Computed values

Crystal  Symmetry  Case  expt.  Theory  Remark  Result
monoclinic Sn3AlAg2Ca2  Cm, #8  at 0.5 GPa  -  HSE06 hybrid DFT  -  mean atomic volume 24 A^3/atom
PbO2  I41/amd  +3% biaxial strain in the (100) plane  unstrained PbO2 (P42/mnm): volume 13.88 Å³/atom (diffraction)  WC  -  mean atomic volume 18 A^3/atom
orthorhombic Sb2MoO6  Aea2, #41  -  -  r2SCAN meta-GGA  doubtful  CBM effective mass 0.85 m_e
triclinic C4Cl4S3  P-1, #2  (001) in-plane biaxial strain of -0.75%  -  r2SCAN+rVV10  -  calculated minimum direct band gap 2.033 eV
C14H10N4O4  P-1  -  -  HSE06+BSE  -  binding energy of the first direct exciton 3.048 eV
tetragonal SnRh6Hf  P4/mmm, #123  -  -  mBEEF  -  mean atomic volume 15 A^3/atom
tetragonal Ga5PtU  P4/mmm, #123  -  -  SevenNet-l3i5 (machine-learned potential)  -  mean atomic volume 19 A^3/atom
trigonal Bi2YLi3  P-3m1, #164  -  -  PBEsol+SOC  -  calculated energy gap 0.0 eV
trigonal ZnMnPbF6  P312, #149  -  -  BEEF-vdW  -  CBM effective mass 0.62 m_e
rhombohedral NiPt  R-3m, #166  alternating spin-up and spin-down (10-11) planes  Pt0.5Ni0.5 (alloy, disordered fcc, Fm-3m): band gap 0 eV (a metal, no gap)  DFT (PBEsol)  -  calculated energy gap 0.0 eV
hexagonal AlPd2  P63/mmc, #194  with the lattice vectors of Pd2Pb  -  DFT (PBEsol)  -  calculated energy gap 0.0 eV
CdMnTe2  Cm  -2% biaxial strain in the (001) plane  -  r2SCAN meta-GGA  -  mean atomic volume 33 A^3/atom
monoclinic La4SiGeBr4  P2/m, #10  +3.6% shear deformation between [100] and [010]  -  EV93  doubtful  hole eff. mass (directional harmonic avg.) 0.991 m_e
LaGd2SnO  P4/mmm  -  -  PBEsol+U  not the ground state  mean atomic volume 23 A^3/atom
tetragonal V2WO6  P42/mnm, #136  uniaxially strained by -0.75% along [100]  -  HSE06 hybrid DFT  -  magnetization M 0.4 μB per atom
orthorhombic ZnCuCsSe2  Cmme, #67  -  -  r2SCAN+D4  -  mean atomic volume 27 A^3/atom
cubic TiScSrBaO6  F-43m, #216  -  -  BLYP  -  electronic density of states near the Fermi level (within about 0.2 eV) 0.622 states/eV per atom
monoclinic Al5Cu2NiCo2  Cm, #8  -  -  vdW-DF2  -  electronic density of states near the Fermi level (within about 0.2 eV) 0.535 states/eV per atom
Ca3PSb  Pmmn  -  -  PET-OMAD-S (machine-learned potential)  -  bulk modulus B_0 43 GPa
BaSeCl  Immm  -  -  r2SCAN meta-GGA  -  heat of formation -2.3 eV per atom
rhombohedral AgCo2Sb4  R-3m, #166  -  -  HSE06 hybrid DFT  -  bulk modulus B_0 96 GPa
scheelite-type WBaO4  -  -  -  DFT-LDA  -  calculated energy gap 4.7 eV
C12H16Cl2AuN4O2  P-1  at 2 GPa  -  r2SCAN+D3(BJ)  -  maximum first-shell Cl–neighbour separation r_max 2.601 Å; relative change in volume ΔV/V_0 -10.14 %
InAl3P2SbAs  Cm  -1% biaxial strain in the (100) plane  -  optPBE-vdW  -  calculated minimum direct band gap 0.957 eV
orthorhombic LaMgNO  Pca21, #29  -  -  OFR2  doubtful  CBM effective mass 1.19 m_e
tetragonal Sn5Si3  P-4m2, #115  -  -  MACE-MPA-0 (machine-learned potential)  -  Hill-averaged shear modulus G_H 16.13 GPa; VRH-averaged elastic modulus E 43.94 GPa; second-order elastic constant C11 72.65 GPa; second-order elastic constant C12 35.19 GPa; second-order elastic constant C13 47.22 GPa; second-order elastic constant C33 76.40 GPa
tetragonal Al2NiRu  P4/mmm, #123  -  -  DFT-LDA  -  calculated energy gap 0.0 eV
trigonal SnCu2P2  P-3m1, #164  -  -  r2SCAN meta-GGA  -  electronic density of states near the Fermi level (within about 0.2 eV) 0.419 states/eV per atom
SiSe2  P-3m1  -  -  optB88-vdW  -  calculated minimum direct band gap 1.094 eV
trigonal SnAuAg2  P3m1, #156  -  -  DFT (PBEsol)  -  mean atomic volume 19 A^3/atom
Au2NiSn  R3m  +5.4% shear strain between [1-100] and [0001]  -  PBEsol+SOC  -  calculated energy gap 0.0 eV
HgSe2  Fm-3m  -  -  DFT (PBEsol)  -  electronic density of states near the Fermi level (within about 0.2 eV) 0.793 states/eV per atom; Fermi-surface average of v_F 6.457 10⁵ m/s